Simulation summary

Compound	Space group	Case	experiment	Method	Remark	Result
Ru	-	(0001) surface plane, 8.5 Å thick	bulk Ru (hexagonal, P63/mmc): band gap 0 eV (a metal, no gap)	r2SCAN+SOC	-	computed band gap 0.00 eV
Y$_{2}$ScInN$_{4}$	R3m, rhombohedral	neutral In vacancy (VIn), 32-atom supercell, referenced to the pure elements	-	PET-OMat-S (machine-learned potential)	-	defect formation energy 4.70 eV
MgCdGe2O6	R3	-	-	PBE	-	mean electron mass 0.25 electron masses
W3Mo	R-3m	(0001) surface, 4.6 Å film	-	PBE	doubtful	work function 3.96 eV
OsSi	R3	neutral Si-on-Os antisite (13-fold site), under +1% of biaxial strain in the (111) plane, 32-atom cell	-	PBEsol	-	mean outward shift of the defect site's first shell of neighbours -0.024 Å; largest shift of a host atom 0.218 Å
InSb$_{3}$Se$_{6}$	Cm, monoclinic	-	-	PBE+D3(BJ)	-	lattice constant a 6.961 Å; lattice constant b 4.019 Å; lattice constant c 18.68 Å
Mg$_{6}$As$_{2}$PBr$_{3}$	R32, rhombohedral	-	-	HSE06@PBE	-	computed band gap 1.41 eV
CaBAs	C2/m, monoclinic	(010) surface plane, 5.3 Å thick	-	PBEsol	doubtful: the cells may differ in a second way, such as a distortion that only some of them made, so their differences needn't come from the stated change	surface energy 0.08 J/m²
LiBiO$_{3}$	R$\bar{3}$c, rhombohedral	(11$\bar{2}$0) surface plane, 5.4 Å thick	bulk LiBiO3 (Pccn): optical gap 1.7 eV (diffuse reflectance)	PBEsol	-	computed band gap 0.50 eV
Cd$_{5}$HgS$_{6}$	P3m1, trigonal	neutral Cd vacancy (VCd) (site 3 of 5), 36-atom supercell, referenced to the pure elements	-	PET-MAD-S 1.6 (machine-learned potential)	-	defect formation energy 4.10 eV
GaP	-	(110) surface plane, 7.7 Å thick	ionisation energy 6.01 eV ((110) face)	PBE+D4	-	ionization potential 5.36 eV
Mg$_{2}$CdZnS$_{4}$	Pm, monoclinic	-	-	HSE06@PBE	-	computed band gap 3.39 eV
Ge$_{8}$S$_{4}$Te$_{3}$Se	Cm, monoclinic	-	-	GLLB-SC	-	mean electron mass 0.35 electron masses
Hg$_{2}$SSe	P3m1, trigonal	(11$\bar{2}$0) surface plane, 6.5 Å thick	-	PBE+D4	doubtful: it includes the strain energy of another functional's geometry	surface energy 0.29 J/m²
Zr$_{2}$CS MAX phase	-	Cl substituting for S (ClS), 1 out of 8	-	r2SCAN	-	density of states within about 0.4 eV of the Fermi level 0.263 states/eV per atom
face-centered cubic Zn	-	(001) surface plane, 7.7 Å thick	Zn (P63/mmc): work function 4.2 eV (photoelectric emission)	PBEsol	doubtful: the k-mesh, or the interpolation on it, may be too coarse	work function 4.42 eV